Relaxed structures from a DFT study of AlN (P63mc) with Ge on 2.78% of the Al sites (1.3×10²¹ cm⁻³); periodic array of neutral dopants, at the undoped r2SCAN lattice

They can include metastable forms, forms that only their symmetry keeps from distorting, and reference structures, such as a clean host or a free molecule. Many lattices were held, and may come from another functional.

A doped cell (35 Al, 1 Ge and 36 N atoms, net moment 1 μB), relaxed in r2SCAN on the undoped crystal's lattice:
72
Lattice="4.6606 -8.0724 0 -9.3212 0 0 0 0 -9.9581" pbc="T T T"
Al -1.544 -6.278 -9.95
Al 1.541 -6.28 -9.952
Al -6.219 -3.58 -9.951
Al -3.101 -3.58 -9.951
Al -7.764 -0.906 -9.95
Al -1.56 -0.908 -9.952
Ge -4.671 -6.28 -9.923
Al 0.001 -3.588 -9.949
Al -4.661 -0.898 -9.949
N -1.558 -6.283 -8.051
N 1.56 -6.284 -8.052
N -6.206 -3.591 -8.051
N -3.112 -3.59 -8.051
N 0.001 -3.588 -8.052
N -7.766 -0.89 -8.05
N -4.66 -0.897 -8.051
N -1.554 -0.89 -8.052
N -4.656 -6.278 -7.762
Al 0.001 -7.177 -7.463
Al -1.556 -4.487 -7.462
Al 1.557 -4.487 -7.464
Al -6.213 -1.794 -7.463
Al -3.107 -1.793 -7.464
Al 0.001 -1.791 -7.463
Al -3.083 -7.188 -7.398
Al 3.089 -7.187 -7.4
Al -4.659 -4.46 -7.399
N 0 -7.177 -5.567
N -1.552 -4.485 -5.565
N 1.553 -4.484 -5.567
N -6.213 -1.794 -5.566
N -3.108 -1.794 -5.568
N 0.001 -1.795 -5.566
N -3.078 -7.192 -5.51
N 3.08 -7.192 -5.512
N -4.66 -4.452 -5.511
Al -4.66 -6.279 -5.009
Al -1.539 -6.275 -4.962
Al 1.54 -6.274 -4.965
Al -6.224 -3.578 -4.963
Al -3.096 -3.578 -4.963
Al 0.001 -3.588 -4.973
Al -7.764 -0.911 -4.962
Al -4.66 -0.897 -4.973
Al -1.557 -0.912 -4.965
N -4.662 -6.279 -3.09
N -1.542 -6.27 -3.073
N 1.539 -6.269 -3.076
N -6.229 -3.581 -3.074
N -3.092 -3.582 -3.075
N 0 -3.588 -3.071
N -7.769 -0.913 -3.072
N -4.661 -0.897 -3.07
N -1.553 -0.915 -3.077
Al -3.1 -7.18 -2.534
Al -0.001 -7.176 -2.476
Al 3.096 -7.183 -2.541
Al -4.661 -4.476 -2.537
Al -1.55 -4.483 -2.48
Al 1.55 -4.484 -2.481
Al -6.214 -1.794 -2.475
Al -3.108 -1.795 -2.476
Al -0.001 -1.798 -2.481
N 3.036 -7.217 -0.656
N -3.051 -7.207 -0.644
N -0.003 -7.177 -0.577
N -1.554 -4.485 -0.578
N 1.554 -4.486 -0.579
N -4.659 -4.415 -0.648
N -6.215 -1.794 -0.576
N -3.11 -1.795 -0.577
N -0.001 -1.794 -0.578
